DFT results

With r²SCAN, we obtain for LiNbFePb (space group F-43m, no. 216) a volume of 15.0 Å³ per atom.
With SevenNet-0 (machine-learned potential), we obtain for rock-salt MnO (space group Fm-3m) (remark: not the ground state) a volume of 11.4 Å³ per atom. Experimentally, it has a volume of 10.98 Å³/atom (diffraction).
With HSE, we obtain for Sn2Ge2SeSTe2 (space group Pm, no. 6) (1 + 1 superlattice) a volume of 27.2 Å³ per atom.
Calculations on VCrN (space group P-31m) (2 + 2 superlattice) with r²SCAN+rVV10 yield a volume of 9.8 Å³ per atom.
With GGA-PBEsol, we obtain for Mg2SiGeO6 (space group C2/m, no. 12) (1 + 1 superlattice) a volume of 8.7 Å³ per atom.
Calculations on ZnIn2GeP4 (space group I-42m, no. 121) with GGA-PBEsol yield a volume of 22.4 Å³ per atom.
Calculations on Zr8MnNi (space group C2/m, no. 12) (2 + 2 superlattice) with GGA-PBEsol yield a volume of 19.7 Å³ per atom.
Calculations on Y4PdAuPb2 (space group P-1, no. 2) (2 + 2 superlattice) with r²SCAN yield a volume of 26.2 Å³ per atom.
Calculations on BeHgSi2As4 (space group I-4, no. 82) with MACE-MPA-0 (machine-learned potential) yield a volume of 22.1 Å³ per atom.
Calculations on V2IrRh (space group Cmmm, no. 65) (2 + 2 superlattice) with r²SCAN yield a volume of 13.5 Å³ per atom.
Calculations on PdAu (space group Fd-3m, no. 227) (2 + 2 superlattice) with TPSS yield a volume of 16.3 Å³ per atom.
Calculations on SrMgNiPdSi2 (space group P2/c, no. 13) (2 + 2 superlattice) with r²SCAN yield a volume of 18.4 Å³ per atom.
Calculations on Ti2GaN MAX phase with r²SCAN yield a volume of 12.9 Å³ per atom.
With GGA-PBEsol, we obtain for Sn3Se (space group Pmm2, no. 25) a volume of 26.9 Å³ per atom.
Calculations on Y6Ga2CN (space group P4/mmm, no. 123) (2 + 2 superlattice) with r²SCAN yield a volume of 22.1 Å³ per atom.
With r²SCAN+D3(BJ), we obtain for TaSe2 (tantalum diselenide) (space group R-3m, no. 166) a volume of 22.3 Å³ per atom. Experiment gives TaSe2 (P63/mmc) a volume of 21.58 Å³/atom (diffraction).